First-principles data

Compound  Symmetry  Case  experiment  Theory  Remark  Result
Ti2GeC MAX phase  P63/mmc  -  -  DFT-HSE06  -  volume 13.1 Å^3/atom
C14 Laves phase TaFe2  -  -  -  r2SCAN+D4  -  magnetization M 1.43 μ_B/atom
BaHgS2  Pmc21  on the r2SCAN+rVV10 structure  -  DD-r2SCANH with spin-orbit coupling  -  calculated E_gap 2.28 eV
monoclinic Li2In2SiS6  Cc  -  a = 12.074, b = 7.022, c = 12.08 Å (single crystal, 296 K, single-crystal diffraction, on the paper's own axes)  LAK  -  a-axis lattice constant 12.300 Å; b lattice parameter 7.105 Å; lattice parameter c 12.295 Å; lattice parameter β 110.28 °
spinel HgIn2S4  -  on the r2SCAN structure  band gap = 2.0 eV (spinel, 300 K, direct, optical)  CAM-B3LYP  -  calculated E_gap 3.87 eV
cubic UO2  -  -  a = 5.468 Å (powder, X-ray diffraction)  PBE0  -  a-axis lattice constant 5.462 Å
trigonal FeBr2  P-3m1  -  ordered moment = 4.4 μB (CdI2 type, for Fe, extrapolated to 0 K)  HSE06+D3  D3 may have made this false  spin moment per Fe atom 3.62 μB
chalcopyrite CdSnP2  -  -  a = 5.9 Å  rev-vdW-DF2  -  a-axis lattice constant 5.942 Å; lattice parameter c 11.653 Å
monoclinic WCl4  C2/m  -  -  r2SCAN0  -  spin moment per W atom 0.00 μB
tetragonal La10OSe14  I4_1/acd  -  -  optB86b-vdW  -  formation energy per atom -2.21 eV atom⁻¹
tetragonal LiBa4Ga5Se12  P-42_1c  -  volume = 27.35 Å³/atom (93 K, diffraction)  rVV10  -  volume 28.7 Å^3/atom
orthorhombic Cs2CdGe3S8  P2_12_12_1  -  volume = 28.32 Å³/atom (293 K, diffraction)  r2SCAN+D3  -  volume 28.2 Å^3/atom
PbFeO(BO3)  Pnma  -  -  vdW-DF3-opt2  in its own antiferromagnetic order  magnetization M 0.00 μ_B/atom
Cs2CdGe3Se8  P212121  -  a = 7.705, b = 12.682, c = 17.821 Å (293 K, diffraction, on the paper's own axes)  PBE+D3  -  a-axis lattice constant 7.720 Å; b lattice parameter 12.522 Å; lattice parameter c 17.833 Å
tetragonal YbPO4  I4_1/amd  -  -  optB88-vdW  -  spin moment per Yb atom 0.81 μB
MnP-type NiSi  Pnma  -  NiSi (Pnma): Young's modulus = 132 GPa (average in polycrystalline thin film)  DFT-PBEsol  -  isotropic shear modulus 87.4 GPa; isotropic modulus of elasticity E 226 GPa; aggregate Poisson's ratio 0.296; elastic constant C11 293 GPa; elastic constant C12 182 GPa; elastic constant C13 102 GPa
TaCl3  C2/m  -  -  r2SCANh  -  spin moment per Ta atom 0.00 μB
CaB6  Pm-3m  -  a = 4.152 Å (CaB6 type, 300 K, X-ray diffraction)  HSE06+D3  -  a-axis lattice constant 4.101 Å
full-Heusler Fe2MnSi  -  on the r2SCAN structure  -  RPA  -  cohesive energy per atom 4.05 eV atom⁻¹
Ca2Ge  Pnma  -  a = 7.734, b = 4.834, c = 9.069 Å (diffraction, on the paper's own axes)  rVV10  -  a-axis lattice constant 7.642 Å; b lattice parameter 4.855 Å; lattice parameter c 9.046 Å
stannite-type Cu2ZnGeSe4  -  -  -  SCAN  -  formation energy per atom -0.39 eV atom⁻¹
hexagonal Pd2Ge  P-62m  -  a = 6.712, c = 3.408 Å (Fe2P type)  RPBE  -  a-axis lattice constant 6.808 Å; lattice parameter c 3.545 Å
monticellite (CaMgSiO4)  Pnma  -  -  DFT-r2SCAN  -  calculated min. direct gap 5.48 eV
monoclinic Rb4Ge(P2S6)2  C2/c  -  -  MS2  -  a-axis lattice constant 12.576 Å; b lattice parameter 8.239 Å; lattice parameter c 23.835 Å; lattice parameter β 101.17 °